First-principles data

With PBE, we obtain for Fe2HfO4 (Fd-3m) a lattice parameter a of 8.771 Å, a ρ of 6.972 g/cm^3, an average nearest-neighbor distance ⟨d_NN⟩ of 2.027 Å and an average nearest-neighbor distance around Hf (CN = 4) of 1.978 Å.
Calculations on the (010) surface of Al3Ga3As4Sb2 (Cm) (18.8 Å film) with PBE yield a surface energy σ of 0.64 J m⁻².
With PBE, we obtain for a neutral vacant zirconium site (Va_{Zr}) (site 2 of 2) in HfZr3Si4S4 (I4mm) (24 atoms per supercell, pure elements as reference) (remark: doubtful: it includes the strain energy of another functional's geometry) a ΔE_f of 4.71 eV.
Calculations on V substituting for Nb in TaNb2CN2 (P-6m2) (1 in 8) with PBEsol yield a substitution energy E_sub of 0.40 eV.
Calculations on Hf substituting for Sc in ScInN2 (R-3m) (1 in 7) with PET-OMat-S (machine-learned potential) yield a substitution energy E_sub of 0.37 eV.
Calculations on a (001) slab of beta-cobalt (8.8-Å-thick slab) with vdW-DF-cx yield a net magnetic moment μ of 1.66 μB per atom.
With LDA, we obtain for a neutral vacant phosphorus site (Va_{P}) in indium phosphide (32-atom supercell, P-rich conditions) a ΔE_f of 2.76 eV.
With rVV10, we obtain for a (110) slab of Co2Cu2Al (Imm2) (4.1-Å-thick slab) a DOS within ~0.2 eV of E_F of 0.774 states/eV per atom, a DOS spin polarization near E_F of -45.75 % and a largest local magnetic moment (spin contribution) of 1.588 Bohr magnetons.
With SevenNet-0 (machine-learned potential), we obtain for beta-gallium oxide (C2/m) an average volume per atom of 11.0 A^3/atom. In experiments on Ga2O3 (C2/m), the volume is 10.44 Å³/atom (273 K, diffraction).
With PBE, we obtain for a (001) slab of rocksalt lithium chloride (Fm-3m) (15.4-Å-thick slab) an extent of the slab's atomic coordinates along the surface normal of 13.02 Å and a shortest nearest-neighbor distance of 2.452 Å.
Calculations on a sheet of WMoS2Se2 (Pm) (1 ML) with r2SCAN+D3(BJ) yield a cleaving energy of 0.44 J m⁻².
Calculations on a (11-20) slab of HgCdSeTe (R3m) (9.1-Å-thick slab) with HSE06 yield an EA of 4.15 eV.
Calculations on TiMoSi2 (Pmn21) with PBE yield an average volume per atom of 14.6 A^3/atom.
Calculations on arsenic at the germanium position (As_{Ge}) (next to 3 Ge and 1 Si) in Ge3Si2C (P3m1) (1 of 12 replaced) with GFN1-xTB (tight binding) yield a DOS within ~0.4 eV of E_F of 0.175 states/eV per atom.
With PBE, we obtain for a (111) slab of yttrium hexaboride (Pm-3m) (9.5-Å-thick slab) a surface energy σ of 1.32 J m⁻².
With PBE, we obtain for FeB-type titanium monosilicide (Pnma) a lattice parameter a of 6.532 Å, a unit-cell parameter b of 3.647 Å and a lattice constant c of 5.007 Å. Measurements on it find a = 6.55, b = 3.64, c = 4.99 Å (published cell of synthetic TiSi, on the paper's own axes).
With PBEsol, we obtain for a (11-20) slab of RuCoCu2 (P3m1) (5.1-Å-thick slab) a surface energy σ of 2.49 J m⁻².
With HSE06@PBE, we obtain for a sheet of alpha-platinum dioxide (P-3m1) (4 monolayers) a calculated smallest valence-to-conduction band gap at the same k-point of 3.501 eV.
Calculations on calcium titanate (R-3) with r²SCAN yield a formation enthalpy of -3.43 eV/atom. Experiment gives CaTiO3 (Pnma) a formation enthalpy of -1660.6 kJ/mol, or -3.4422 eV/atom (298 K).
With LDA, we obtain for BaSrRuO4 (I4mm) a DOS within ~0.4 eV of E_F of 0.486 states/eV per atom.
With r²SCAN, we obtain for AlIr (R-3m) a lattice parameter a of 2.828 Å and a lattice constant c of 12.17 Å.
With PBE, we obtain for a (110) slab of HfW (Pm-3m) (7.0-Å-thick slab) (remark: doubtful: it includes the strain energy of another functional's geometry) a surface energy σ of 2.18 J m⁻².
Calculations on a (010) slab of ordered MgSe0.75Te0.25 (Cm) (4.3-Å-thick slab) with PBEsol yield an EA of 3.25 eV.
Calculations on a sheet of MoTeSe with PBE yield an E_vac − E_F of 4.66 eV.